DFT results

r2SCAN run on NiPdCoSi6 [Imm2, #44] finished: volume = 13.6 Å³ per atom
PBEsol run on FeCrSi2 [P21], +1.5% uniaxial strain along [100] finished: volume = 11.3 Å³ per atom
r2SCAN run on B1 PbSe finished: volume = 29.5 Å³ per atom [experimental value: volume = 28.45 Å³/atom (120 K, diffraction)]
PBE+D3(BJ) run on Sn3VS4Se4 [P-3m1, #164], -2% axial strain in the [1-100] direction finished: volume = 22.3 Å³ per atom
PET-MAD-S 1.6 (machine-learned potential) run on W3Ti [Ama2, #40] finished: volume = 16.2 Å³ per atom
PET-OMat-S (machine-learned potential) run on BaZrNi10 [P6/mmm] finished: volume = 13.8 Å³ per atom
PBEsol run on ordered Ge0.5Sn2.5N4 [Pm, #6] finished: volume = 15.6 Å³ per atom
PET-MAD-S 1.6+D3(BJ) (machine-learned potential) run on InSc5N6 [C2/m, #12], +2% (001) biaxial strain finished: volume = 11.7 Å³ per atom
r2SCAN run on SnCu2S3 [Cc, #9], -2.4% (001) biaxial strain finished: volume = 19.4 Å³ per atom [experimental value: unstrained SnCu2S3 (Cc): volume = 20.06 Å³/atom (293 K, diffraction)]
PET-MAD-S 1.6 (machine-learned potential) run on zinc-blende ZnS [F-43m, #216] finished: volume = 19.6 Å³ per atom [experimental value: volume = 19.09 Å³/atom (diffraction)]
SevenNet-l3i5 (machine-learned potential) run on Al2GaSbAs2 [I-4m2, #119], pressurized to 4 GPa finished: volume = 24.5 Å³ per atom
PBE run on ordered Ge0.25Si0.75O2 [Cmmm, #65], -1.5% (010) biaxial strain finished: volume = 8.2 Å³ per atom